Calculated properties

We ran HSE06 on Al2TiO5 (Pnnm) and found that its calculated bandgap is 4.08 eV.

When FeSeS (Pbca) is calculated with HSE06, the calculated bandgap is 2.04 eV.

We ran HSE06 on LaMnAsO₆ (P312) and found that its calculated bandgap is 4.36 eV.

When Ta4Rh2C (Fd-3m) is calculated with r2SCAN, the calculated bandgap is 0.00 eV.

We ran HSE06+D3 on gallium monosulfide (R3̄m) and found that its calculated bandgap is 2.24 eV. Measurements on GaS (3-layer polytype, R-3m) find a band gap of 2.55 eV (film, room-temperature photoluminescence).

We ran HSE06 on alpha-divanadium pentoxide (Pmmn) and found that its calculated bandgap is 3.26 eV. In experiments on it, the band gap is 2.23 eV.

We ran r2SCAN on AgGaGe₂P₄ (I4̄) and found that its calculated bandgap is 0.72 eV.

When B2F4 (P21/c) is calculated with HSE06+D3, the calculated bandgap is 6.72 eV.

When WMoB₈ (P6̄m2) is calculated with HSE06, the calculated bandgap is 0.00 eV.

When GeSi2O6 (P212121) is calculated with HSE06, the calculated bandgap is 6.38 eV.

When alpha-sodium cobalt oxide is calculated with HSE06, the calculated bandgap is 4.11 eV.

When LiAg₃Ti₂Se₆ (P31m) is calculated with HSE06, the calculated bandgap is 1.03 eV.